Computed values

B20 rhenium monosilicide by PBE+D3 → V/N 13.4 Å3/atom [observed: volume = 13.61 Å³/atom (diffraction)]
trirutile zinc tantalate by HSE06, corrected for spin-orbit coupling → computed energy band gap 4.51 eV [observed: ZnTa2O6 (Pbcn): band gap = 4.36 eV]
NaBrO3 [P213] by r2SCAN+rVV10 → V/N 14.4 Å3/atom [observed: volume = 15.09 Å³/atom (diffraction)]
SbF3 [Ama2] by optB88-vdW → V/N 16.0 Å3/atom [observed: volume = 16.76 Å³/atom (diffraction)]